First-principles data

cubic cadmium indium sulfide was studied in SCAN, where its calculated Eg (direct) equals 1.834 eV. As measured, CdIn2S4 (Fd-3m) has a smallest direct gap of 2.62 eV (300 K, absorption).
monoclinic hafnium titanate (HfTiO4) in C2/m (uniaxial strain ∥ [010]: -1.5%) was studied in PBEsol, where its E_strain equals 2.334 meV per atom and its σ (uniaxial, tension positive) equals -3.805 GPa.
Within PBEsol, rhombohedral Ru4Ge3Si in R3 (+1% isotropic strain within the (0001) plane) is found to have a cell volume per atom of 14.0 Å³ per atom.
Within LDA, cinnabar-type HgSe in P3221 is found to have a θD^el of 162.7 K. Experiment gives HgSe (F-43m) a Debye temperature of 151 K.
PbRuO4 in Cmmm (at 12 GPa) was studied in PBE, where its cell volume per atom equals 12.0 Å³ per atom.
Within GW (G0W0@PBE), cubic aluminum arsenide is found to have a calculated energy gap of 2.04 eV. As measured, it has a band gap of 2.1 eV (zinc blende, photoresponse of surface barrier contact).
Within PBE+D3(BJ), tetragonal SnMgO2 in P4mm is found to have a formation energy of -1.81 eV per atom.
trigonal AlGa3N4 in P3m1 (uniaxial strain ∥ [0001]: -0.75%) was studied in PBE, where its frequency of the lowest Γ-point optical mode (negative values denote imaginary frequencies) equals 108.9 cm-1, its mean electronic dielectric constant ε∞ equals 5.518, its n∞ (orientational average) equals 2.349 and its birefringence Δn (ne − no) equals 0.028.